{"formula": "diaspore (AlHO2)", "xc": "DFT (PBEsol)", "calculated direct gap Eg,dir [eV]": 5.487}
{"formula": "ordered Hf0.5Ti0.5O2", "sg": "#115", "xc": "HSE06 hybrid DFT", "calculated direct gap Eg,dir [eV]": 3.924}
{"formula": "rock-salt caesium bromide", "xc": "HSE06@PBE", "calculated direct gap Eg,dir [eV]": 5.573, "expt.": "CsBr (Pm-3m): band gap 7.3 eV"}
{"formula": "ordered Al0.75In0.25As", "sg": "#215", "xc": "HSE06@PBE", "calculated direct gap Eg,dir [eV]": 2.074}
{"formula": "LuYO3", "sg": "#156", "xc": "HSE06 hybrid DFT", "calculated direct gap Eg,dir [eV]": 6.098}
{"formula": "InRbH4", "sg": "#119", "xc": "HSE06@PBE", "calculated direct gap Eg,dir [eV]": 4.400}
{"formula": "ordered MoSe0.5Te1.5", "sg": "#156", "case": "[0001] axis strained uniaxially by +2%", "xc": "GW (G0W0 from PBE)", "calculated direct gap Eg,dir [eV]": 1.059}
{"formula": "carborundum (SiC)", "sg": "#156", "xc": "GW (G0W0 from PBE)", "calculated direct gap Eg,dir [eV]": 3.811, "expt.": "SiC (3C, F-43m): smallest direct gap 6.0 eV (298 K)"}
{"formula": "ordered Na0.5Li0.5AlO2", "sg": "#20", "xc": "HSE06@PBE", "calculated direct gap Eg,dir [eV]": 5.832}
{"formula": "pyrite-type ruthenium(IV) sulfide", "case": "at a pressure of 3 GPa", "xc": "r2SCAN meta-GGA", "calculated direct gap Eg,dir [eV]": 1.158, "expt.": "RuS2 (Pa-3) at ambient pressure: smallest direct gap 1.85 eV"}
{"formula": "TaCu3Te3Se", "sg": "#160", "case": "biaxially strained by -2.4% in the (10-10) plane", "xc": "r2SCAN0", "calculated direct gap Eg,dir [eV]": 2.945}
{"formula": "Zr3S5Se", "case": "sheet", "xc": "DFT (PBE)", "calculated direct gap Eg,dir [eV]": 1.099}
{"formula": "WMoS3Se", "sg": "P3m1", "case": "+1% biaxial strain in the (0001) plane", "xc": "rev-vdW-DF2", "calculated direct gap Eg,dir [eV]": 1.455}
{"formula": "ordered Sn0.125Ge0.125Si0.75O2", "sg": "#5", "case": "biaxially strained by +1% in the (010) plane", "xc": "HSE06@PBE", "calculated direct gap Eg,dir [eV]": 5.846}
{"formula": "TiZr2Pb3O9", "sg": "#6", "case": "biaxially strained by +1% in the (001) plane", "xc": "DFT (PBE)", "calculated direct gap Eg,dir [eV]": 2.641}
{"formula": "ordered Hf0.75Zr0.25S2", "sg": "#38", "xc": "DFT (PBE)", "calculated direct gap Eg,dir [eV]": 0.820}
{"formula": "AlGa2As3", "sg": "#156", "xc": "HSE06@PBE", "calculated direct gap Eg,dir [eV]": 1.386}
{"formula": "zinc(II) sulfate (ZnSO4)", "sg": "#216", "case": "at a pressure of 3 GPa", "xc": "DFT (PBE)", "calculated direct gap Eg,dir [eV]": 4.664}
{"formula": "wurtzite zinc monoxide", "case": "uniaxially strained by +1.6% along [1-100], zero transverse strain", "xc": "HSE06@PBE", "calculated direct gap Eg,dir [eV]": 2.413, "expt.": "unstrained ZnO (wurtzite, P63mc): band gap 3.37 eV (bulk)"}
{"formula": "InGaN2", "sg": "P3m1", "xc": "GW (G0W0 from PBE)", "calculated direct gap Eg,dir [eV]": 0.874, "expt.": "In0.5Ga0.5N (alloy, wurtzite, P63mc): band gap 1.75 eV (film, 295 K, optical absorption)"}
{"formula": "Zn6MoWN8", "sg": "Pm", "case": "+1.5% biaxial strain in the (010) plane, other dimensions held", "xc": "HSE06@PBE", "calculated direct gap Eg,dir [eV]": 3.922}
{"formula": "CsCdBr3", "sg": "P63/mmc", "xc": "HSE06@PBE", "calculated direct gap Eg,dir [eV]": 4.056, "expt.": "optical gap 4.1 eV (experimental value quoted from earlier work)"}
{"formula": "ordered Mg0.5Zn0.5SiAs2", "sg": "#82", "case": "uniaxially strained by -3.6% along [110], zero transverse strain", "xc": "r2SCAN meta-GGA", "calculated direct gap Eg,dir [eV]": 1.384}
{"formula": "Ge2Al2O5", "sg": "#164", "xc": "r2SCAN meta-GGA", "remark": "doubtful: the gap is so narrow that the bands may be crossed or inverted", "calculated direct gap Eg,dir [eV]": 0.589}
{"formula": "TiSSe", "sg": "C2/m", "case": "on the lattice of HfSSe", "xc": "r2SCAN meta-GGA", "remark": "doubtful: the gap is so narrow that the bands may be crossed or inverted", "calculated direct gap Eg,dir [eV]": 0.137}
{"formula": "BiLaLi2S4", "sg": "#12", "xc": "PBE0@PBE", "calculated direct gap Eg,dir [eV]": 3.696}
{"formula": "PbSe", "sg": "Cmcm", "xc": "HSEsol", "calculated direct gap Eg,dir [eV]": 1.224, "expt.": "PbSe (rocksalt, Fm-3m): smallest direct gap 0.29 eV (300 K, direct)"}
{"formula": "WTeMo2O12", "sg": "#107", "xc": "HSE06@PBE", "calculated direct gap Eg,dir [eV]": 2.726}
{"formula": "ordered Ba0.5Sr0.5Hf0.5Zr0.5O3", "sg": "#10", "case": "at a pressure of 8 GPa", "xc": "RPBE", "calculated direct gap Eg,dir [eV]": 3.610}
{"formula": "ordered Sn0.5Ge0.5O2", "sg": "#65", "case": "[010] axis strained uniaxially by +1.5%", "xc": "HSE06@PBE", "calculated direct gap Eg,dir [eV]": 2.272}
{"formula": "ordered Sn0.5GeSi1.5N4", "sg": "#6", "xc": "DFT (PBE)", "calculated direct gap Eg,dir [eV]": 2.775}
{"formula": "HfAl2PbO6", "sg": "#44", "xc": "PW91", "calculated direct gap Eg,dir [eV]": 3.384}